Computed values

[MACE-MPA-0 (machine-learned potential)] Ni3Si [Pm-3m]: G_Hill = 96.77 GPa, VRH Young's modulus = 251.7 GPa, stiffness matrix element C11 = 292.1 GPa, stiffness matrix element C12 = 169.1 GPa, stiffness matrix element C44 = 131.2 GPa, Poisson's ratio from the Hill-averaged bulk and shear moduli = 0.300 [observed: Young's modulus 139.3 GPa]
[revPBE] SnSSe, nanosheet, lattice fixed to that of WSSe (remark: doubtful): vacuum work function = 5.36 eV
[DFT (LDA)] rutile HfO2, +3.6% biaxial (001) strain at constant perpendicular cell length: E_strain = 45.00 meV per atom, mean in-plane stress σ_∥ (positive = tensile) = 15.32 GPa
[PBE+D3(BJ)] BiNbSe2Te2 [P-6m2]: mean atomic volume = 25.0 Å3/atom
[DFT-r2SCAN] CuPt-ordered Ga0.5Al0.5As, (0001)-plane biaxial strain: +1%: calculated band gap E_g = 0.94 eV
[SevenNet-0 (machine-learned potential)] Pb2SnTaO6 [P4/mmm]: formation energy per atom = -1.76 eV/atom
[DFT-PBE] CoAl [R-3m], (11-20)-layered antiferromagnetic order: magnetic moment per atom = 0.00 Bohr magnetons per atom
[DFT (LDA)] GaAlBAs3 [P3m1]: m_e* = 0.12 m_0
[rVV10] Si2CGe [Cm], (001)-plane biaxial strain: -1%: unit cell dimension a = 14.81 Å, unit-cell edge length b = 3.161 Å, c-axis lattice parameter = 6.434 Å, calculated density = 3.168 g/cc, mean distance to the closest neighbouring atom = 1.974 Å, shortest Si nearest-neighbour distance = 1.782 Å
[GLLB-SC] GeSiN2O [Cc], (100)-plane biaxial strain: +1.5%: m_e* = 0.43 m_0
[DFT-PBE] ordered In0.5Ga0.5As0.5Sb0.5 [P3m1], (0001)-plane biaxial strain: -1.2%: mean atomic volume = 29.5 Å3/atom
[GLLB-SC] MgZn2O3 [P3m1], 16 GPa: calculated band gap E_g = 3.39 eV [observed: MgZn2O3 (alloy, P63mc): band gap 3.99 eV (film, optical transmission)]
[DFT-PBEsol] Si-II, under uniaxial strain of +1.2% in the [110] direction (remark: without LO-TO splitting): highest-frequency Γ mode without LO–TO splitting = 332 1/cm [observed: unstrained Si (Fd-3m): highest zone-centre phonon 521 cm⁻¹ (at room temperature, by Raman spectroscopy)]
[PBE0@PBE] TaNbO5 [P21/m], under uniaxial strain of -1.2% in the [010] direction: calculated band gap E_g = 4.55 eV
[DFT-PBE] SnSi3CGe3 [Cm], under uniaxial strain of +2.4% in the [001] direction: unit cell dimension a = 12.63 Å, unit-cell edge length b = 3.855 Å, c-axis lattice parameter = 6.868 Å, calculated density = 4.358 g/cc, mean distance to the closest neighbouring atom = 2.215 Å, shortest C nearest-neighbour distance = 1.914 Å
[DFT (LDA)] PbAl2B2O7 [R32]: m_e* = 1.62 m_0